DFT results

| Formula | Symmetry | System | Method | Remark | Result | observed |
|---|---|---|---|---|---|---|
| cubic boron phosphide | - | - | DFT (PBEsol) | - | VRH Poisson's ratio 0.134; empirically estimated Vickers hardness 24.73 GPa; longitudinal sound velocity vl (polycrystalline) 11.35 km/s; polycrystalline transverse sound velocity 7.383 km/s; Debye temperature from elastic constants 1066 K | Poisson's ratio 0.19, microindentation hardness 3700 kgf/mm² (sphalerite), Debye temperature 985 K |
| FePt | Imm2 | - | DFT (PBEsol) | - | D(E) averaged from about 0.2 eV below to about 0.2 eV above EF 0.802 states/eV per atom; spin polarisation in the vicinity of the Fermi level -35.37 %; highest spin moment of any atom 2.972 μB | FePt (CuAuI type, P4/mmm): ordered moment 2.8 μB (for Fe, 300 K, atomically ordered) |
| ordered Mg0.25Zn0.75Te | #156 | - | DFT (PBEsol) | - | calculated bandgap 1.10 eV | Mg0.25Zn0.75Te (alloy, F-43m): band gap 2.4 eV (UV-vis-NIR transmittance) |
| BaSr2V2O8 | R-3m | - | PBE+U | - | atomic volume 15.2 Å³ per atom | - |
| PtPdTe4 | P2/m | - | rSCAN | - | calculated bandgap 0.00 eV | - |
| CsLiCrO4 (cesium lithium chromate) | #216 | - | DFT (PBE) | - | lowest ω_opt(Γ) (< 0 if imaginary) -37.44 cm^-1; one-third of the trace of the high-frequency dielectric tensor 2.685; mean long-wavelength refractive index 1.639; linear birefringence (e-ray index minus o-ray index) 0.000 | - |
| K2TiWO6 | #123 | - | DFT (PBEsol) | - | density 5.595 g/cc; average nearest-neighbor distance 2.079 Å; cell length a 3.901 Å; length of lattice vector c 7.918 Å; mean Ti-site bond distance (CN = 6) 1.992 Å | - |
| MgS (magnesium sulfide) | #186 | - | DFT (PBE) | - | atomic volume 23.6 Å³ per atom | MgS (Fm-3m): volume 17.61 Å³/atom (diffraction) |
| ordered Cd0.25Zn0.75O | #38 | +3% biaxial strain in the (001) plane | DFT (PBE) | - | atomic volume 13.6 Å³ per atom | - |
| GdPt3 | Pm-3m | - | DFT (PBEsol) | - | D(E) averaged from about 0.2 eV below to about 0.2 eV above EF 0.669 states/eV per atom; average vF 4.153 10⁵ m/s; spin polarisation in the vicinity of the Fermi level -2.79 %; highest spin moment of any atom 6.787 μB | - |
| BVC2 | #160 | - | DFT (PBE) | - | ΔEf 0.40 eV per atom | - |
| CoPtPd2Si4 | #6 | - | PET-OMat-S (machine-learned potential) | - | incompressibility 160 GPa | - |
| beta-tin silicon | - | +1.2% uniaxial strain along [110] | DFT (PBEsol) | - | avg. transverse strain εT -0.342 % | - |
| TaRe | #129 | - | optB88-vdW | - | D(E) averaged from about 0.2 eV below to about 0.2 eV above EF 0.661 states/eV per atom; average vF 3.729 10⁵ m/s | - |
| HfZr2NbO8 | Pmm2 | +3.6% biaxial strain in the (001) plane | DFT (PBE) | doubtful: the average over energy may be far from the value at the Fermi level itself, and can even change the other way | D(E) averaged from about 0.4 eV below to about 0.4 eV above EF 0.251 states/eV per atom | - |
| Fe3CoB4 | Imm2 | - | DFT (PBEsol) | - | total magnetic moment per atom 0.50 μ_B/atom | - |